Computed values

Crystal & Symmetry & Case & experiment & Method & Result \\
\hline
K₃As & P6₃/mmc & - & - & DD-RSH-CAM with spin-orbit coupling & calculated band gap 1.07 eV \\
LiOH & P3₁12 & - & LiOH (P4/nmm): formation enthalpy -484.93 kJ/mol (298.15 K) & optB86b-vdW & formation energy -1.53 eV per atom \\
VO & Pmmn & compare: mixture & VO (Fm-3m): volume 8.57 Å³/atom (diffraction), formation enthalpy -2.2333 eV/atom (298 K) & PBEsol & volume in PBEsol 9.00 Å³ per atom; formation energy in PBEsol -1.737 eV per atom; largest moment on an atom in PBEsol 1.51 μB \\
β-quartz BeF₂ & - & - & volume 12.43 Å³/atom (diffraction) & r2SCAN & volume 12.1 Å³ per atom \\
IrSnBi₃Br₂ & Cm & - & - & PBE & volume 35.5 Å³ per atom \\
Rb₃ZnF₅ & P4̄3m & - & - & the learned potential PET-MAD, at its own relaxed structure and not DFT's & volume, as a learned potential alone relaxes it 21.63 Å³ per atom; formation energy, as a learned potential alone relaxes it -2.800 eV per atom; energy above rivals, as a learned potential alone relaxes it 78 meV per atom \\
Rb₂NiP₂ & Imma & - & - & r2SCAN & volume 42.7 Å³ per atom \\
KNbF₆ & R3̄ & - & - & PBE & calculated least direct gap 5.62 eV \\